Calculated properties

PBE+U gives ErFeO$_3$ in Pnma a lattice parameter along the a axis of 5.609 Å, a lattice parameter b of 7.668 Å and a c-axis lattice parameter of 5.279 Å. Experimentally, it has a = 5.593, b = 7.602, c = 5.269 Å (295 K, powder XRD, on the paper's own axes).
r²SCAN predicts that TaNb$_2$N$_3$ in P$\bar{6}$m2 (-1.5% biaxial strain in the (0001) plane) has a lattice parameter along the a axis of 2.904 Å, a c-axis lattice parameter of 8.692 Å, a density of 10.69 g/cm3, an average nearest-neighbour interatomic distance of 2.213 Å, a smallest first-neighbour distance of nitrogen of 2.211 Å and a maximum distance from N to its first-shell neighbors of 2.222 Å.
rev-vdW-DF2 gives h-BN in P6$_3$/mmc a lattice parameter along the a axis of 2.512 Å, a c-axis lattice parameter of 6.585 Å, a density of 2.291 g/cm3, an average nearest-neighbour interatomic distance of 1.450 Å, a smallest first-neighbour distance of boron of 1.450 Å and a maximum distance from B to its first-shell neighbors of 1.450 Å. In the lab, it shows a = 2.5, c = 6.65 Å (hexagonal) and a density of 2.29 g/cm³ (hexagonal).
GGA-PBEsol gives Mg$_6$WTeO$_{12}$ in R$\bar{3}$ a lattice parameter along the a axis of 8.576 Å, a c-axis lattice parameter of 10.35 Å, a density of 4.909 g/cm3 and an average nearest-neighbour interatomic distance of 1.953 Å.
GGA-PBEsol gives BaLa$_2$ZrO$_6$ in P2$_1$/c (-3% uniaxial strain along [010]) a lattice parameter along the a axis of 10.34 Å, a lattice parameter b of 5.365 Å, a c-axis lattice parameter of 6.047 Å, a density of 5.967 g/cm3, an average nearest-neighbour interatomic distance of 2.208 Å and a smallest first-neighbour distance of oxygen of 2.081 Å.
rVV10 predicts that Ge$_2$BiGaTe$_5$ in P3m1 (at 3 GPa) has a lattice parameter along the a axis of 4.218 Å, a c-axis lattice parameter of 16.66 Å, a density of 6.871 g/cm3, an average nearest-neighbour interatomic distance of 2.944 Å and an average Bi-site bond length (6 nearest neighbors) of 3.161 Å.
GGA-PBEsol gives Al4PAs3 in R3m (+1.5% biaxial strain in the (0001) plane) a lattice parameter along the a axis of 4.037 Å, a c-axis lattice parameter of 38.69 Å, a density of 3.317 g/cm3, an average nearest-neighbour interatomic distance of 2.436 Å, a smallest first-neighbour distance of aluminum of 2.374 Å and a maximum distance from Al to its first-shell neighbors of 2.469 Å.
GGA-PBE predicts that GaAl$_2$As$_2$P in Cm (+1.2% uniaxial strain along [100]) has a lattice parameter along the a axis of 13.42 Å, a lattice parameter b of 3.996 Å, a c-axis lattice parameter of 5.645 Å, a density of 3.698 g/cm3, an average nearest-neighbour interatomic distance of 2.427 Å and a smallest first-neighbour distance of arsenic of 2.470 Å.